Simulation summary

formula & symmetry & system & functional & formation energy from the elements [eV per atom] & observed \\
\hline
Sb2 Sc3 Se1 & No. 71 & - & r2SCAN+rVV10 & -1.37 & - \\
ordered Sc0.5Al0.5N & No. 26 & - & HSE06 & -1.59 & - \\
Co9 Ti2 W1 & No. 160 & - & revTPSS & -0.21 & - \\
Mg3 O5 Si1 & No. 186 & - & r2SCAN & -2.91 & - \\
ordered Sn0.25Si0.75Te & No. 160 & - & r2SCAN+rVV10 & 0.15 & - \\
Al3 Fe1 Mn2 & No. 123 & nonmagnetic calculation & r2SCAN & 0.09 & - \\
BaW2O6 & Cmcm & - & r2SCANh & -2.53 & - \\
O5 Sc2 Zn2 & No. 160 & - & HSE06 & -2.66 & - \\
tantalum(IV) sulfide & No. 194 & - & r2SCAN & -1.20 & formation enthalpy -1.223 eV/atom (powder, Kubaschewski's thermochemical tables) \\
Cl1 S1 V1 & No. 59 & - & r2SCAN & -1.36 & - \\
Fe9 Ga2 O12 & No. 2 & - & r2SCAN+U & -1.56 & - \\
NbICl3 & Immm & - & r2SCAN+rVV10 & -1.36 & - \\
Cu1 Sc1 Te2 & No. 160 & - & r2SCAN & -0.93 & - \\
Zr2PS & R3m & - & r2SCAN & -1.61 & - \\
Ag2 Ge1 Hg1 Se1 Te3 & No. 8 & - & HSE06 & -0.21 & - \\
Fe3 Ni13 & No. 229 & - & r2SCAN & -0.09 & - \\
Ge5 Sb1 Y8 & No. 82 & - & r2SCAN & -1.03 & - \\
C1 Hf1 N1 Ti1 & No. 160 & - & r2SCAN & -1.49 & - \\
Mn1 Rh1 Zn6 & No. 225 & - & r2SCAN & -0.22 & - \\
Pd5GaP & P4/mmm & - & PBEsol & -0.61 & - \\
γ′-Fe3NiN & - & - & r2SCAN & -0.05 & - \\
ordered GeSe0.5S0.5 & No. 11 & - & r2SCAN+rVV10 & -0.24 & - \\
In1 Rh1 Tb4 & No. 216 & - & r2SCAN & -0.64 & - \\
ordered Hg0.25Zn0.75Se & No. 215 & - & r2SCAN+rVV10 & -0.66 & - \\
Rb1 Te1 & No. 194 & - & r2SCAN & -0.99 & - \\
Cd1 Mg2 S3 & No. 43 & - & r2SCAN & -1.37 & - \\
As1 Pd1 S1 & No. 198 & - & r2SCAN & -0.41 & - \\
Ru1 Ti3 & No. 225 & - & r2SCAN & -0.36 & - \\
Ca3 Ir1 O6 & No. 148 & - & r2SCAN & -2.38 & - \\
HfZrIr2 & Pm & no spin & r2SCAN & -0.97 & - \\
N3 Nb1 Sr2 & No. 15 & - & r2SCAN+rVV10 & -1.34 & - \\
K1 Se8 Sn4 & No. 166 & - & r2SCAN & -0.57 & - \\